Calculated properties

With r2SCAN+D4, we obtain for platinum diselenide [P21/c, monoclinic] an average volume per atom of 22.7 Å^3/atom. Experiment gives PtSe2 (P-3m1) a volume of 20.18 Å³/atom (diffraction).